Simulation summary

Compound & Space group & System & Functional & Remark & Result & experiment \\
\hline
ZnCo2O4 & Fd-3m & - & r2SCAN+U & - & bulk modulus 229 GPa & - \\
GdScS$_{3}$ & No. 62 & - & Boltzmann equation in r2SCAN & - & share of the lattice thermal conductivity that is tunnelling between modes at 300 K by the Boltzmann equation in r2SCAN 13.00 %; mean width of the phonons, as a share of their frequency, in r2SCAN at 300 K 2.3 % & - \\
Ca3Ga4O9 & Cmm2 & - & r2SCAN0 & - & volume 13 Å³/atom & volume 13.39 Å³/atom (diffraction) \\
BaIn2Pb6 & Immm & - & r²SCAN & - & formation energy -0.2 eV/atom & - \\
RbAgHfTe$_{3}$ & No. 11 & - & HSE & - & net magnetic moment 0.0 μB/atom & - \\
CuPt-ordered Ga$_{0.5}$Al$_{0.5}$As & - & - & perturbation theory (r2SCAN) & - & electronic permittivity, as AMSET was given it 9.8 & - \\
C15 YAl$_{2}$ & - & (211) surface plane & r²SCAN & - & surface energy 1.4 J/m2 & - \\
Ir$_{2}$S$_{3}$ & No. 60 & - & a photodiode's simulation (drift-diffusion, with HSE06's gap and carriers and r2SCAN+rVV10's spectrum) & for evenly absorbed light, since the calculation absorbs none & photodiode bandwidth 38.57 GHz; saturation current density 26706.3 A/cm² & - \\
ordered Mg$_{0.8}$Zn$_{0.2}$Se & No. 160 & - & HSEsol, of the electrons alone, at long wavelengths & - & birefringence 0.025; refractive index 2.151 & - \\
La$_{3}$YO$_{6}$ & No. 148 & - & r²SCAN & - & lattice thermal conductivity in its best direction at 300 K by the Boltzmann equation in r2SCAN 7.62 W/(m K) & - \\
PdAsSe & No. 198 & - & r2SCAN+rVV10, with independent particles & - & film's extinction coefficient k at 193 nm 1.58; film's refractive index n at 193 nm 1.41; thickness for an optical density of 3 at 193 nm 70 nm & - \\
Sr$_{3}$Zn$_{3}$In$_{2}$ & No. 63 & - & r²SCAN & - & density 5.14 g/cm³; energy above competing phases 36 meV/atom; cohesive energy 2.19 eV/atom; states at Fermi level 0.53 per eV per atom & - \\
BaBi2O(BO3)2 & P63/m & - & G0W0 with spin-orbit coupling & - & theoretical band gap 3.8 eV & - \\
Sr$_{2}$FeAlO$_{6}$ & No. 225 & - & r2SCAN+U & - & density 5.44 g/cm³; energy above competing phases 59 meV/atom; states at Fermi level 0.07 per eV per atom & - \\
Cu$_{2}$CdSiSe$_{2}$S$_{2}$ & No. 31 & temperature: 600, bands: hse06, carriers: holes, doping: 19 & perturbation theory (r2SCAN) & - & electronic permittivity, as AMSET was given it 7.4 & - \\
Mg$_{3}$MoN$_{4}$ & No. 31 & - & r²SCAN & - & density 3.65 g/cm³; energy above competing phases -82 meV/atom; cohesive energy 4.74 eV/atom & - \\
InGeBi & No. 62 & - & r2SCAN+rVV10 & - & density 8.30 g/cm³; energy above competing phases 266 meV/atom; cohesive energy 2.84 eV/atom; states at Fermi level 0.47 per eV per atom & - \\
stibnite Sb$_{2}$S$_{3}$ & - & - & PBEsol, with the gap widened to HSE06's & - & electronic permittivity with the gap widened to HSE06's 11.2; static permittivity with the gap widened to HSE06's 66.5 & - \\
GeAs4O12 & Pbcn & - & r²SCAN & - & volume 13 Å³/atom & - \\
Mg$_{2}$Pd$_{2}$Ga & No. 71 & (101) surface plane & r²SCAN & - & surface energy 1.1 J/m2 & - \\
monoclinic ZrO$_{2}$ & - & - & r2SCAN+rVV10 & - & net magnetic moment 0.0 μB/atom & - \\
ZnAl$_{2}$GeN$_{4}$ & No. 121 & - & r2SCANh & - & static dielectric constant 9 & - \\
DyPt2Si & Pnma & - & anisotropic Eliashberg theory in r2SCAN & - & superconducting temperature by anisotropic Eliashberg theory in r2SCAN 0.7 K & - \\
Li$_{4}$Pd$_{3}$Cu$_{2}$ & No. 2 & - & r²SCAN & - & formation energy -0.3 eV/atom & - \\